[PBEsol] TaPtSi (P63mc): density of states within about 0.2 eV of the Fermi energy = 0.589 states/eV per atom, Hill shear modulus = 64.75 GPa, Young's modulus E in the Hill approximation = 176.4 GPa, elastic stiffness constant C11 = 348.7 GPa, elastic stiffness constant C12 = 229.8 GPa, elastic stiffness constant C13 = 160.4 GPa
[HSE06] MgCeSn (I4/mmm), +1% biaxial strain in the (100) plane: density of states within about 0.2 eV of the Fermi energy = 0.322 states/eV per atom, spin polarization near E_F = 18.41 %, largest local spin magnetic moment μ_spin = 1.053 μ_B, strain energy per atom = 1.631 meV per atom, mean in-plane normal stress in the tension-positive convention = 0.958 GPa; vs measured: unstrained MgCeSn (Pnma): ordered moment = 1.45 μB (for Ce, 2 K, neutron powder diffraction)
[LDA] VWIrCu (Pmmm): density of states within about 0.2 eV of the Fermi energy = 0.620 states/eV per atom, Fermi velocity averaged over the Fermi surface = 4.418 10⁵ m/s
[r2SCAN] Cu5Ga (Cmmm): density of states within about 0.2 eV of the Fermi energy = 0.298 states/eV per atom
[BEEF-vdW] TiTaAlC (P63mc): density of states within about 0.2 eV of the Fermi energy = 0.358 states/eV per atom
[r2SCAN+SOC] ScPt5Si (P4/mmm): density of states within about 0.2 eV of the Fermi energy = 0.342 states/eV per atom
[optB88-vdW] MgPtPdSi (Pmmm), on the lattice of MgPtPdGe: density of states within about 0.2 eV of the Fermi energy = 0.465 states/eV per atom, Fermi velocity averaged over the Fermi surface = 6.187 10⁵ m/s
[PBEsol] AgAl4 (C2/m), on the lattice of AgZn4: density of states within about 0.2 eV of the Fermi energy = 0.343 states/eV per atom, direction-averaged Drude plasma frequency = 9.117 eV, orientation-averaged ρλ product = 7.148 10⁻¹⁶ Ω m²
[PBEsol] CaZnPtGe2 (I-4m2): density of states within about 0.2 eV of the Fermi energy = 0.335 states/eV per atom, direction-averaged Drude plasma frequency = 4.932 eV, basal-plane Drude plasma energy ħω_p = 4.869 eV, free-carrier plasma energy in the c direction = 5.055 eV, orientation-averaged ρλ product = 15.18 10⁻¹⁶ Ω m², (ρλ)_ab = 15.94 10⁻¹⁶ Ω m²
[r2SCAN+D3(BJ)-ATM] Sr2O5I (C2): density of states within about 0.2 eV of the Fermi energy = 0.436 states/eV per atom
[HISS] ScRhPtAu (Pmmm): density of states within about 0.2 eV of the Fermi energy = 0.494 states/eV per atom, Fermi velocity averaged over the Fermi surface = 4.998 10⁵ m/s, Hill shear modulus = 86.23 GPa, Young's modulus E in the Hill approximation = 224.8 GPa, Poisson's ratio (Hill) = 0.303, longitudinal wave velocity of the polycrystalline aggregate = 4.648 km/s
[LDA+SOC] PtNi (R-3m), +1% biaxial strain in the (11-20) plane, other dimensions held: density of states within about 0.2 eV of the Fermi energy = 1.668 states/eV per atom, largest local spin magnetic moment μ_spin = 0.704 μ_B, maximum absolute local orbital moment = 0.068 μ_B; vs measured: unstrained Ni0.5Pt0.5 (alloy, Fm-3m): ordered moment = 0.28 μB (for Ni, magnetic diffuse neutron scattering)
[r2SCAN+SOC] Mg2Pd3Sb (P-3m1), +2.4% biaxial strain in the (0001) plane, other dimensions held: density of states within about 0.2 eV of the Fermi energy = 0.341 states/eV per atom, mean in-plane normal stress in the tension-positive convention = 5.552 GPa
[BEEF-vdW] Hf2ZrC3 (I4/mmm): density of states within about 0.2 eV of the Fermi energy = 0.137 states/eV per atom
[WC+SOC] Si4C3Ge (P-43m), at 3 GPa: density of states within about 0.2 eV of the Fermi energy = 0.135 states/eV per atom
[HISS] Ni3In2Sb (P6/mmm): density of states within about 0.2 eV of the Fermi energy = 0.393 states/eV per atom